{"formula": "monoclinic tungstic oxide", "sg": "P2_1/c", "case": "-1% uniaxial strain along [100]", "xc": "PET-OMat-S (machine-learned potential)", "volume per atom [Å³/atom]": 14.1, "experimental value": "unstrained WO3 (P21/c): volume = 13.24 Å³/atom (diffraction)"}
{"formula": "spinel hafnium(IV) nitride", "xc": "mBEEF", "volume per atom [Å³/atom]": 12.9, "experimental value": "Hf3N4 (I-43d): volume = 10.75 Å³/atom (diffraction)"}
{"formula": "hexagonal Ti5Ta", "sg": "P-62m", "xc": "r2SCAN+rVV10", "volume per atom [Å³/atom]": 17.3}
{"formula": "rhombohedral Sc2InSb", "sg": "R-3m", "xc": "HSE06", "volume per atom [Å³/atom]": 25.6}